Calculated properties

1. magnesium antimonate (P-31m, #162): MS-PBEl enthalpy of formation -1.7 eV per atom; vs experimental value: MgSb2O6 (bystromite (tetragonal), P42/mnm): formation enthalpy -1743 kJ/mol (powder, 298.15 K, high-temperature oxide melt solution calorimetry)
2. Mg6Al2N (Fm-3m): r²SCAN+SOC enthalpy of formation -0.2 eV per atom